First-principles data

When B1 AlN (-0.5% biaxial strain in the (111) plane) is calculated with GGA-PBEsol, the V/N is 8.2 A^3/atom. Experimentally, unstrained AlN (P63mc) has a volume of 10.43 Å³/atom (diffraction).

When B19 TiPt (Pmma, No. 51) (-1% biaxial strain in the (001) plane) is calculated with HSE, the V/N is 15.1 A^3/atom. When unstrained TiPt (Pm-3m) is measured, the volume is 16.26 Å³/atom (diffraction).

We ran BEEF-vdW on Na$_2$Cu$_2$SnTe$_4$ (C2/m, No. 12) and found that its V/N is 27.9 A^3/atom.

When GeGaSbSe (P3m1, No. 156) is calculated with SevenNet-l3i5+D3(BJ) (machine-learned potential), the V/N is 26.3 A^3/atom.

We ran MACE-MPA-0 (machine-learned potential) on BaCa$_3$S$_4$ (P4/mmm, No. 123) (at 2 GPa) and found that its V/N is 25.4 A^3/atom.

We ran HSE on Ti$_2$W$_3$C$_2$N$_3$ (P$\bar{6}$m2, No. 187) and found that its V/N is 10.0 A^3/atom.

We ran PBEsol+D3 on SbNO (P3$_2$, No. 145) and found that its V/N is 15.8 A^3/atom.

When HfSn3S8 (P2) is calculated with MS-B86bl, the V/N is 22.7 A^3/atom.

We ran HSE on PbSnSSe (R$\bar{3}$m, No. 166) (-3% biaxial strain in the (0001) plane) and found that its V/N is 26.1 A^3/atom.

We ran r²SCAN on Pd$_3$CoAg$_2$ (P4/mmm, No. 123) and found that its V/N is 15.1 A^3/atom.

When SrYScTe$_4$ (P2/m, No. 10) is calculated with GGA-PBEsol, the V/N is 34.6 A^3/atom.

We ran WC on TlO$_3$Cl (R3m, No. 160) and found that its V/N is 16.4 A^3/atom.

When Mg$_2$Hf$_2$Pd (I4/mmm, No. 139) is calculated with GGA-PBEsol, the V/N is 19.9 A^3/atom.

When SrScZn$_4$ (Pmmm, No. 47) is calculated with GGA-PBEsol, the V/N is 19.5 A^3/atom.

When NaKS (P4/nmm) is calculated with PET-OMAD-S (machine-learned potential), the V/N is 27.0 A^3/atom.

When CdZnIn4O8 (R3m) (-0.8% biaxial strain in the (0001) plane) is calculated with GGA-PBEsol, the V/N is 13.1 A^3/atom.